## Sc<sub>2</sub>O<sub>3</sub> [R3m], at 4 GPa
GGA-PBEsol results
cell volume per atom: 11.8 Å³/atom
experimental value: Sc2O3 (Ia-3) at ambient pressure: volume 11.80 Å³/atom (diffraction)

## W<sub>3</sub>VS<sub>4</sub>Se<sub>4</sub> [P-6m2]
r2SCAN+rVV10 results
mean density of states in a window of roughly ±0.4 eV centred on E<sub>F</sub>: 0.183 states/eV per atom
spin polarization around the Fermi energy: -29.49 %
largest on-site spin moment: 0.935 Bohr magnetons

## GeSiO4 [I41md]
MACE-MPA-0+D3(BJ) (machine-learned potential) results
ΔH<sub>f</sub>: -2.38 eV/atom

## BaCdAsF [P4/nmm], +1% uniaxial strain along [001]
GGA-PBEsol results
cell volume per atom: 22.7 Å³/atom